DFT results

Calculations on Ti2HgI4 [C2/m, monoclinic] with PBEsol yield an elastic Debye temperature of 131.1 K.
Calculations on HfCoNiSi3 [R3m, rhombohedral] (at p = 2 GPa) with PET-OMat-S (machine-learned potential) (remark: without LO-TO splitting) yield a highest zone-center phonon of 343 cm-1.
Calculations on CuGe4S2Se3 [R3m, rhombohedral] with HSE06 yield a density of states within about 0.2 eV of the Fermi level of 0.227 states/eV per atom.
Calculations on Tl2PtBr4Cl2 [I4/mmm, tetragonal] with PET-OMAD-S (machine-learned potential) yield a highest zone-centre vibration of the computed cell of 331.0 cm⁻¹.
With r²SCAN, we obtain for Ta9Sn2Pb [C2/m, monoclinic] a volume of 19 Å³/atom.
Calculations on MnHgSeTe [P3m1] with PBEsol (remark: not the ground state) yield a lowest optical phonon at the zone centre (negative if imaginary) of 18.08 cm⁻¹.
With LDA, we obtain for KNa2As [Fm-3m] a bulk modulus of 26 GPa.
With MACE-MPA-0 (machine-learned potential), we obtain for Ca2NbO4 [I4/mmm, tetragonal] a volume of 14 Å³/atom.
Calculations on Ca2AgZn3 [R-3m, rhombohedral] with MACE-MPA-0 (machine-learned potential) yield a volume of 21 Å³/atom.
With PET-MAD-S 1.6 (machine-learned potential), we obtain for BaLa2Pt3Sn3 [R32] a highest zone-centre vibration of the computed cell of 180.2 cm⁻¹.
With PBEsol, we obtain for W3Al4 [I4/mmm] (remark: without LO-TO splitting) a highest zone-center phonon of 349 cm-1.
Calculations on ZnBiP [I212121] with r²SCAN yield a density of states within about 0.2 eV of the Fermi level of 0.023 states/eV per atom.
Calculations on Ca8AgPd3 [P422, tetragonal] with PBEsol (remark: without LO-TO splitting) yield a highest zone-center phonon of 210 cm-1.
With r²SCAN, we obtain for MgHgS2 [R-3m] (at 2 GPa) a lowest optical phonon at the zone centre (negative if imaginary) of 80.42 cm⁻¹.
With optB86b-vdW, we obtain for Al3B2P3Sb2 [R3m, rhombohedral] (remark: doubtful: it includes the strain energy of another functional's geometry) a formation energy of -0.1 eV/atom.
Calculations on Nb2W2C3 [Imm2, orthorhombic] with PBEsol yield a bulk modulus of 312 GPa.
Calculations on CuSnSb2 [Cmmm, orthorhombic] with HSE06 (remark: doubtful) yield a mean Fermi velocity of 9.224 10⁵ m/s.
With N12-SX, we obtain for TiSi3C4 [P-4m2] a computed smallest direct gap of 2.113 eV.
With r²SCAN, we obtain for V2Sn [I4/mmm, tetragonal] a density of 7.774 g/cm³, a mean distance to the nearest neighbour of 2.644 Å, a lattice constant a of 3.257 Å, a lattice constant c of 8.881 Å and a mean distance from the Sn site to its 14 nearest neighbours of 2.948 Å.
Calculations on paramontroseite vanadium dioxide [Pnma, orthorhombic] ((010)-plane biaxial strain: -1.2%) with HSE06 (remark: doubtful) yield a computed band gap of 1.2 eV. In experiments on unstrained VO2 (phase not stated), the band gap is 0.6 eV (insulating phase).
With r²SCAN, we obtain for Cd3Hg3Se2Te4 [Cm, monoclinic] (-1.2% [010] uniaxial strain) a lattice constant a of 16.87 Å, a lattice constant b of 4.493 Å, a lattice constant c of 10.86 Å, a density of 6.730 g/cm³, a mean distance to the nearest neighbour of 2.737 Å and a shortest distance from Se to its first shell of neighbours of 2.663 Å.
Calculations on VCo3Si4 [R3] with GFN1-xTB (tight binding) yield a lowest optical phonon at the zone centre (negative if imaginary) of 112.3 cm⁻¹.
Calculations on LaPd2Al [Pmmn, orthorhombic] with r²SCAN yield a formation energy of -0.9 eV/atom.
Calculations on Hf2NbRh6Zn3 [Immm, orthorhombic] with r²SCAN yield a transverse speed of sound in a polycrystal of 2.181 km/s and an elastic Debye temperature of 297.6 K.
Calculations on In3PSb2 [P3m1, trigonal] with OFR2 yield a density of states within about 0.2 eV of the Fermi level of 0.044 states/eV per atom.
With r²SCAN, we obtain for hexagonal cadmium sulphide a volume of 25 Å³/atom. As measured, it has a volume of 25.12 Å³/atom (diffraction).
Calculations on CoNiCuAl3 [P3m1] (+0.8% biaxial strain in the (11-20) plane) with r²SCAN yield a resistivity at 300 K of 9 μΩ cm.
With TM, we obtain for GaAlNAs [P3m1] (at 9 GPa) a volume of 15 Å³/atom.
Calculations on InGa2AsSb2 [P3m1, trigonal] ((10-10)-plane biaxial strain: -4.5%) with HISS yield an energy relative to the unstrained cell of 45.94 meV/atom and a mean in-plane stress, positive in tension of -5.987 GPa.
Calculations on CaFe2O4-type strontium indate (-3% biaxial strain in (010), no Poisson relaxation) with r²SCAN yield a mean in-plane stress, positive in tension of -11.18 GPa.
Calculations on Ru3Cu2Ag [P3m1, trigonal] with MGGAC yield a magnetic moment of 0.3 μB/atom.
Calculations on Ta4W2Ti3 [P-3m1, trigonal] with LDA yield a density of states within about 0.2 eV of the Fermi level of 1.391 states/eV per atom.